DFT results

Calculations on a (110) slab of AlFeCo$_2$ [P4/mmm] (4.0 Å slab) with PBE yield a mean distance to the nearest neighbour of 2.401 Å, a distance between the film's outermost nuclei of 2.450 Å and a shortest distance between two atoms of 2.362 Å.
In experiments on BaSi (Cmcm), the volume is 30.97 Å³/atom (diffraction). With PET-OMAD-S (machine-learned potential), we obtain for BaSi [Cmcm] a volume of 30.2 Å³/atom.
With PBE, we obtain for LaYSc2O6 [I-42m] a calculated band gap of 3.21 eV.
With PBE+D4, we obtain for a (11$\bar{2}$0) slab of CuPt-ordered InP$_{0.5}$As$_{0.5}$ (10.6 Å slab) a calculated smallest direct gap of 0.914 eV.
With PBE, we obtain for a neutral vacant Ga site (VGa) (site 2 of 2) in ordered GaAl$_{0.5}$In$_{0.5}$O$_3$ [R3] (calculated in a cell of 40 atoms) a net spin moment of the cell of 3 μB and a largest spin moment on one atom of 0.240 μB.
With PET-MAD-S 1.6 (machine-learned potential), we obtain for a (100) slab of ZnO [P4$_2$/mnm] (11.0 Å slab) a surface energy of 0.76 J/m2.
Calculations on a Br substitutional on S (BrS) (site 5 of 6) in ordered W$_{0.75}$Mo$_{0.25}$S$_{1.5}$Se$_{0.5}$ [Pm] (1 out of 12) with PET-OMat-S+D3(BJ) (machine-learned potential) yield a substitution energy of 1.10 eV.
With PBE+D3(BJ), we obtain for an As substitutional on S (AsS) (next to 3 Zr) in ordered Hf$_{0.5}$Zr$_{0.5}$SSe [P3m1] (1 out of 8) (remark: doubtful) a net spin moment of the cell of 0.310 μB and a largest spin moment on one atom of 0.043 μB.
Calculations on a (100) slab of NiPdGe$_2$ [Pmn2$_1$] (7.0 Å slab) with LDA yield a density of states within about 0.2 eV of the Fermi level of 0.461 states/eV per atom.
Calculations on a (11$\bar{2}$0) slab of AlGa$_2$P$_3$ [P3m1] (7.7 Å slab) with PBE yield an ionization energy of 5.50 eV.
Calculations on V3Ga [Cmmm] with MACE-MPA-0 (machine-learned potential) yield a volume of 13.7 Å³/atom.
Measurements on SiC (27-layer polytype, R3m) find a volume of 10.34 Å³/atom (diffraction). With non-SCC DFTB (tight binding), we obtain for 4H-SiC a volume of 10.5 Å³/atom.
Calculations on a (11$\bar{2}$0) slab of ordered Ca$_{0.5}$Sr$_{0.5}$F$_2$ [R$\bar{3}$m] (5.9 Å slab) with RPBE+D3 yield an ionization energy of 6.18 eV.
With PBE, we obtain for a (010) slab of Bi$_4$PO$_4$Cl [C2/m] (3.8 Å slab) an ionization energy of 4.29 eV.
With PBEsol, we obtain for a neutral Li interstitial in YScSi2O7 [C2] (33-atom cell) (remark: doubtful: the moment doesn't fit the electron count, so bands are partly filled on this k-mesh) a net spin moment of the cell of 0.803 μB and a largest spin moment on one atom of 0.209 μB.
With PBE, we obtain for the (100) surface of Au3CuSn4 [C2/m] (5.5 Å film) a mean distance to the nearest neighbour of 2.703 Å, a distance between the film's outermost nuclei of 5.207 Å and a shortest distance between two atoms of 2.606 Å.